Compound	Symmetry	measured	Theory	Cell volume per atom [Å3/atom]
rhombohedral CsO$_{3}$Br	R3m	-	PBE+D3	21.6
trigonal barium digermanide (BaGe$_{2}$)	P$\bar{3}$m1	BaGe2 (I41/amd): volume 27.93 Å³/atom (diffraction)	DFT (PBEsol)	26.9